iron digermanide (Fmmm), under biaxial strain of +1% in the (110) plane / PBE (remark: doubtful: the run may have ended in a false, metastable or unconverged electronic or spin state) / N(E) within ~0.4 eV of EF 0.473 states/eV per atom / largest local magnetic moment (spin contribution) 1.329 μ_B [experiment: unstrained FeGe2 (I4/mcm): ordered moment 1.2 μB (for Fe)]
Hf2Mo2CN (Cmmm), under biaxial strain of +2% in the (010) plane / PBEsol / N(E) within ~0.2 eV of EF 0.643 states/eV per atom / ΔE vs. the undeformed cell 15.72 meV/atom / average in-plane stress (σxx + σyy)/2 (tensile > 0) 8.917 GPa